compound & symmetry & experimental value & method & magnetic moment [μB per atom] \\
\hline
MnNi$_{5}$S & #123 & - & DFT-r2SCAN & 0.00 \\
Ti$_{4}$Pd$_{3}$Cu$_{4}$ & #71 & - & DFT-r2SCAN & 0.00 \\
Ce2OCl3 & C2/m & - & r²SCAN+U & 0.00 \\
UNSe & P4/nmm & - & DFT-r2SCAN & 0.33 \\
Ni$_{2}$RhPt & #123 & - & DFT-r2SCAN & 0.77 \\
SrAg$_{2}$VS$_{4}$ & #23 & - & DFT-r2SCAN & 0.13 \\
Nb$_{2}$Se$_{3}$ & #11 & - & r²SCAN+rVV10 & 0.02 \\
Cr5Al8 & R3m & - & DFT-r2SCAN & 0.14 \\
lanthanum nickel manganite & #12 & La2NiMnO6 (P21/c): saturation moment per atom = 0.439 μB (polycrystal, 5 K, magnetization up to 5 T) & r²SCAN+U & 0.50 \\
SrAmO$_{4}$ & #57 & - & DFT-r2SCAN & 0.50 \\
K2LiPt2O6 & C2/m & - & DFT-r2SCAN & 0.09 \\
ScCo$_{2}$Sb & #225 & - & DFT-r2SCAN & 0.50 \\
TaMnGaC & #164 & - & DFT-r2SCAN & 0.60 \\
TiV$_{3}$Ru$_{4}$ & #47 & - & DFT-r2SCAN & 0.28 \\
KCaPuCl$_{6}$ & #163 & - & r²SCAN+U & 0.56 \\
MnAg$_{2}$Au$_{5}$ & #139 & - & DFT-r2SCAN & 0.00 \\